Simulation summary

We ran hybrid DFT (HSE06) on CdGeLi2Se2Te2 in Fmm2, No. 42 (-1% isotropic strain within the (010) plane) and found that its V/N is 27.3 Å³/atom.
We ran hybrid DFT (HSE06) on ordered LiSn0.5Ge0.5Se1.5S0.5 in Cm, No. 8 ((100) biaxial strain, ε∥ = +1.6%, ε⊥ = 0) and found that its computed bandgap energy is 2.23 eV.
We ran DFT (PBEsol) on AsBa2LuO6 in Fm-3m, No. 225 and found that its bulk modulus B is 155 GPa.
When Mg3OsSc2 in P4/mmm, No. 123 is calculated with AM05, the density of states within about 0.2 eV of the Fermi energy is 0.417 states/eV per atom.
We ran HISS+SOC on HgPb2S6Sn3 in P-31m, No. 162 and found that its computed bandgap energy is 0.00 eV.
When cubic perovskite strontium ferrate(IV) in Pm-3m, No. 221 (+1.5% isotropic strain within the (110) plane) is calculated with DFT (PBEsol), the magnetic moment per atom is 0.69 μ_B/atom. When unstrained SrFeO3 (Pm-3m) is measured, the saturation moment per atom is 0.7 μB (in a saturating field, 4 K, pulsed-field magnetization along [111]).
We ran DFT (LDA) on ordered In0.25Ga0.75As in P-4m2, No. 115 and found that its computed bandgap energy is 0.00 eV. Measurements on In0.25Ga0.75As (alloy, F-43m) find a band gap of 1.18 eV (film, strained on GaAs, optical measurement).
We ran DFT (PBEsol) on AgO3SVZn in P1, No. 1 and found that its formation energy per atom is -1.38 eV/atom.
When Pd2Ni3In3 in P-62m is calculated with DFT (r2SCAN), the V/N is 16.1 Å³/atom.
When MnOZr3 in Pm-3m, No. 221 is calculated with AM05, the V/N is 16.8 Å³/atom.
We ran hybrid DFT (HSE06) on NiPdSi2 in P4/mmm, No. 123 (lattice fixed to that of PdNiGa2) and found that its density of states within about 0.2 eV of the Fermi energy is 0.290 states/eV per atom and its Fermi velocity averaged over the Fermi surface is 7.940 10⁵ m/s.
When Si2TaW in P-6m2, No. 187 is calculated with DFT (r2SCAN), the density of states within about 0.2 eV of the Fermi energy is 0.482 states/eV per atom, the Fermi velocity averaged over the Fermi surface is 4.868 10⁵ m/s, the isotropically averaged Drude plasma energy is 5.055 eV, the ωp (basal plane) is 5.211 eV, the free-carrier plasma energy in the c direction is 4.727 eV and the direction-averaged ρλ is 11.70 10⁻¹⁶ Ω m².
When ordered YP0.25Sb0.75 in Cmmm, No. 65 is calculated with DFT (PBEsol), the V/N is 26.9 Å³/atom.
We ran DFT (r2SCAN) on ordered MgBiS2Br0.5Cl0.5 in Cm, No. 8 and found that its me* is 0.44 mₑ.
We ran DFT (r2SCAN) on Li2AlIrO4 in P2/m (+1% biaxial strain in the (100) plane) and found that its static dielectric constant ε0 is 19.4.
We ran DD-RSH-CAM on La2MgO6Zr in C2/m, No. 12 and found that its computed bandgap energy is 6.87 eV.
When C3Si2Ta in I-4m2, No. 119 is calculated with DFT (r2SCAN), the resistivity ρ at 300 K is 84.2 μΩ cm.
When HfAgZn2 in Immm is calculated with hybrid DFT (HSE06), the V/N is 16.7 Å³/atom.
When scandium sesquioxide in P63/mmc, No. 194 is calculated with hybrid DFT (HSE06), the lowest zone-center optical phonon frequency (negative if imaginary) is 105.2 cm^-1.
When AgBr2K in P4/nmm, No. 129 is calculated with mBEEF, the formation energy per atom is -1.21 eV/atom.
We ran PET-OMAD-S (machine-learned potential) on wurtzite InP in P63mc (+1.5% shear strain between [11-20] and [0001]) and found that its E_strain is 0.499 meV/atom and its shearing stress is 0.406 GPa.
When HfP2Ru2 in I4/mmm, No. 139 is calculated with hybrid DFT (HSE06), the V/N is 14.3 Å³/atom.
We ran BLYP on BaSrF2 in R-3m and found that its formation energy per atom is -3.10 eV/atom.
We ran PET-OMat-S (machine-learned potential) on OsPt2V in P4/mmm, No. 123 and found that its lowest zone-center optical phonon frequency (negative if imaginary) is 82.78 cm^-1.
When FePt2 in Immm is calculated with DFT (r2SCAN), the computed bandgap energy is 0.00 eV.
We ran MACE-MPA-0 (machine-learned potential) on InGaAl2Sb4 in Cm (remark: without LO-TO splitting) and found that its highest-frequency Γ mode without LO–TO splitting is 289 cm^-1.
We ran DFT (PBEsol) on K2RbBiF6 in R3 (+2% biaxial strain in the (11-20) plane) and found that its static dielectric constant ε0 is 6.5.
We ran DFT (LDA) on Au2TiZn in P4/mmm, No. 123 and found that its density of states within about 0.2 eV of the Fermi energy is 0.794 states/eV per atom and its Fermi velocity averaged over the Fermi surface is 4.794 10⁵ m/s.
We ran DFT (PBEsol) on Pb6SSe4Te in P3m1 (remark: doubtful) and found that its κl,avg (300 K) is 1.298 W m⁻¹ K⁻¹, its lattice thermal conductivity κL along c at room temperature is 1.426 W m⁻¹ K⁻¹ and its directionally averaged lattice thermal conductivity at room temperature without isotope scattering is 1.300 W m⁻¹ K⁻¹.
When AgLiMoO4 in I-4, No. 82 is calculated with DFT (PBEsol), the formation energy per atom is -1.64 eV/atom.
We ran DFT (PBEsol) on C3OTa4 in Pm-3m, No. 221 and found that its density of states within about 0.4 eV of the Fermi energy is 0.388 states/eV per atom, its G_Hill is 168.4 GPa, its E_Hill is 432.4 GPa, its maximum zone-centre phonon frequency ω_max of the modelled cell is 625.7 cm^-1, its Poisson's ratio from the Hill-averaged bulk and shear moduli is 0.284 and its vL (polycrystal) is 6.147 km/s.
When CuNb2Ru in Fm-3m, No. 225 is calculated with r2SCAN+rVV10, the density of states within about 0.2 eV of the Fermi energy is 1.202 states/eV per atom, the Fermi velocity averaged over the Fermi surface is 2.711 10⁵ m/s, the isotropically averaged Drude plasma energy is 4.882 eV and the direction-averaged ρλ is 7.279 10⁻¹⁶ Ω m².